Computed values

Q: What does HSE06 give for PbInClF<sub>2</sub> (space group P2<sub>1</sub>/m)?
A: The calculated VBM–CBM gap is 3.19 eV.

Q: What does GW (G0W0@r2SCAN) give for triclinic Mg<sub>2</sub>B<sub>2</sub>O<sub>5</sub>?
A: The calculated VBM–CBM gap is 8.84 eV.

Task: estimate the r2SCAN+rVV10 result for C<sub>15</sub>H<sub>12</sub>O<sub>4</sub> (space group P2<sub>1</sub>).
Answer: calculated VBM–CBM gap 1.95 eV

Q: What does r²SCAN give for MgRuIrSn (space group F-43m)?
A: The calculated VBM–CBM gap is 0.00 eV.

Q: What does r²SCAN give for MgAg<sub>6</sub>Zn<sub>2</sub> (space group C2/c)?
A: The calculated VBM–CBM gap is 0.00 eV.

Task: estimate the HSE06 result for CsRb3K2Bi2 (space group P3m1).
Answer: calculated VBM–CBM gap 0.42 eV

Task: estimate the HSE06 result for Cs4Rb3KBr8 (space group R-3m).
Answer: calculated VBM–CBM gap 5.53 eV

When Ba2B5O9Cl (Pnn2) is measured, the optical gap is 6.56 eV (powder, 300 K, UV-vis-NIR diffuse reflectance).
Task: estimate the HSE06 result for Ba2B5O9Cl (space group Pnn2).
Answer: calculated VBM–CBM gap 6.97 eV